Ni₂PtPd (Pmmm) was studied in EAM (force field), where its modulus of rigidity (Hill average) equals 56.04 GPa, its VRH Young's modulus equals 153.6 GPa, its Hill-averaged Poisson ratio equals 0.370, its aggregate compressional wave velocity VP equals 4.466 km s⁻¹, its polycrystalline transverse sound velocity equals 2.029 km s⁻¹ and its Debye temperature (elastic) equals 291.3 K. Within EAM (force field), FePtNi (I4mm) is found to have a modulus of rigidity (Hill average) of 67.28 GPa, a VRH Young's modulus of 183.8 GPa, a C11 of 254.9 GPa, a C12 of 211.5 GPa, a C13 of 208.5 GPa and a C33 of 290.4 GPa. Within PET-OMat-S (machine-learned potential), Cu₂PbZrTe₄ (Pm) is found to have a modulus of rigidity (Hill average) of 20.03 GPa, a VRH Young's modulus of 52.90 GPa, a Hill-averaged Poisson ratio of 0.321, an aggregate compressional wave velocity VP of 3.307 km s⁻¹, a polycrystalline transverse sound velocity of 1.699 km s⁻¹ and a Debye temperature (elastic) of 186.6 K. MgCu2TiTe4 (I-4) was studied in PET-MAD-S 1.6 (machine-learned potential), where its modulus of rigidity (Hill average) equals 11.02 GPa, its VRH Young's modulus equals 30.80 GPa, its C11 equals 60.52 GPa, its C12 equals 46.03 GPa, its C13 equals 45.64 GPa and its C33 equals 56.99 GPa. Ge-III was studied in GGA-PBEsol, where its modulus of rigidity (Hill average) equals 47.09 GPa, its VRH Young's modulus equals 112.0 GPa, its total energy with respect to the P63/mmc structure equals 90.57 meV per atom, its Hill-averaged Poisson ratio equals 0.189 and its calculated Vickers hardness (empirical relation) equals 7.110 GPa. Experiment gives Ge (Fd-3m) a shear modulus of 54.5 GPa (isotropic aggregate from single-crystal data), a Young's modulus of 128 GPa and a Poisson's ratio of 0.207 (isotropic average of measured elastic constants). Experiment gives Ge (diamond, Fd-3m) a Knoop hardness of 800 kgf/mm² (298 K). HfTaNbN₃ (I4mm) was studied in SevenNet-l3i5 (machine-learned potential) (remark: doubtful: it relaxed to a cell whose proportions differ from the given one's by over 8%), where its modulus of rigidity (Hill average) equals 100.3 GPa, its VRH Young's modulus equals 258.7 GPa, its C11 equals 425.6 GPa, its C12 equals 237.5 GPa, its C13 equals 120.4 GPa and its C33 equals 211.6 GPa. PbSi4C5 (P3m1) was studied in PET-OMAD-S (machine-learned potential), where its modulus of rigidity (Hill average) equals 128.9 GPa, its VRH Young's modulus equals 313.4 GPa, its C11 equals 379.5 GPa, its C12 equals 98.02 GPa, its C13 equals 61.91 GPa and its C33 equals 448.4 GPa. In2Ga2Sb3As (R3m) was studied in PET-OMat-S (machine-learned potential), where its modulus of rigidity (Hill average) equals 22.91 GPa, its VRH Young's modulus equals 58.20 GPa, its C11 equals 76.47 GPa, its C12 equals 26.93 GPa, its C13 equals 22.00 GPa and its C33 equals 85.11 GPa. V₂WHf₂C₅ (R3̄m) was studied in MACE-MPA-0 (machine-learned potential), where its modulus of rigidity (Hill average) equals 177.3 GPa, its VRH Young's modulus equals 448.3 GPa, its C11 equals 551.8 GPa, its C12 equals 190.5 GPa, its C13 equals 224.8 GPa and its C33 equals 475.4 GPa. Na₂MnCoAs₂ (P4̄m2) was studied in MACE-MPA-0 (machine-learned potential), where its modulus of rigidity (Hill average) equals 21.98 GPa, its VRH Young's modulus equals 53.20 GPa, its C11 equals 80.47 GPa, its C12 equals 17.90 GPa, its C13 equals 17.22 GPa and its C33 equals 33.34 GPa. Within PET-OMat-S (machine-learned potential), ordered Ga₁.₅Al₁.₅BiN₂ (Cm) is found to have a modulus of rigidity (Hill average) of 47.63 GPa, a VRH Young's modulus of 121.4 GPa, a Hill-averaged Poisson ratio of 0.275, an aggregate compressional wave velocity VP of 4.845 km s⁻¹, a polycrystalline transverse sound velocity of 2.701 km s⁻¹ and a Debye temperature (elastic) of 353.9 K. MnFeTi₂O₆ (R3) was studied in MACE-MPA-0 (machine-learned potential) (remark: not the ground state), where its modulus of rigidity (Hill average) equals 29.41 GPa, its VRH Young's modulus equals 82.45 GPa, its C11 equals 245.2 GPa, its C12 equals 140.6 GPa, its C13 equals 93.14 GPa and its C33 equals 162.2 GPa.